Calculated properties

Within DFT-r2SCAN, TaNbCo4 (P-6m2) is found to have a theoretical E_gap of 0.00 eV.
Experimentally, SnO2 (P42/mnm) has a band gap of 3.6 eV (bulk). cassiterite (tin(IV) oxide) was studied in DFT-HSE06, where its theoretical E_gap equals 2.37 eV.
Experiment gives unstrained GaP (phase not stated) a band gap of 2.25 eV (300 K, thermal band gap). GaP (gallium monophosphide) (F-43m) (at the lattice parameters of InP) was studied in PBE+SOC, where its theoretical E_gap equals 0.00 eV.
Within vdW-DF-cx, Mn2PCl (P4mm) is found to have a theoretical E_gap of 0.00 eV.
Sr2ZrTiO6 (Fm-3m) (+3% axial strain along [111] at fixed cross-section) was studied in DFT-PBE, where its theoretical E_gap equals 2.38 eV.
LiAsO2 (lithium metaarsenite) (R-3m) was studied in DFT-r2SCAN, where its theoretical E_gap equals 1.27 eV.
Experiment gives unstrained AlP (F-43m) a band gap of 2.5 eV. Within GW (G0W0@PBE), zinc-blende aluminum monophosphide (F-43m) (+3% (111) biaxial strain, out-of-plane dimension fixed) is found to have a theoretical E_gap of 2.25 eV.
Within HSE06@PBE, Ga5AlP4As2 (Cm) ((100)-plane biaxial strain: -1.5%) is found to have a theoretical E_gap of 1.94 eV.
Within HSE06@PBE, ZrPtSe4 (P2/c) ((100)-plane biaxial strain: +1%) is found to have a theoretical E_gap of 0.74 eV.
Li2TaNbO6 (R3) (-1% uniaxial strain along [0001]) was studied in HSE06@PBE, where its theoretical E_gap equals 5.48 eV.
SnSi3O8 (C2/m) was studied in HSE06@PBE, where its theoretical E_gap equals 5.37 eV.
Within HSEsol, CdI2-type SiS2 (P-3m1) is found to have a theoretical E_gap of 2.13 eV.
Measurements on unstrained Ge2SSe (alloy, Pnma) find a band gap of 1.38 eV (polarised absorption and photoreflectance). Within DFT-PBE, Ge2SSe (Pmn2_1) (+2.4% (010) biaxial strain, out-of-plane dimension fixed) is found to have a theoretical E_gap of 1.14 eV.
Experimentally, SnS2 (P-3m1) has a band gap of 2.2 eV (n-type). SnS2 (I-42d) was studied in HSE06@PBE, where its theoretical E_gap equals 2.85 eV.
Pt3IrAl4 (R3) (+2% uniaxial strain along [0001]) was studied in r²SCAN+rVV10, where its theoretical E_gap equals 0.00 eV.
Experiment gives Ru (hexagonal, P63/mmc) at ambient pressure a band gap of 0 eV (a metal, no gap). Within DFT-PBE, hcp elemental ruthenium (at p = 16 GPa) is found to have a theoretical E_gap of 0.00 eV.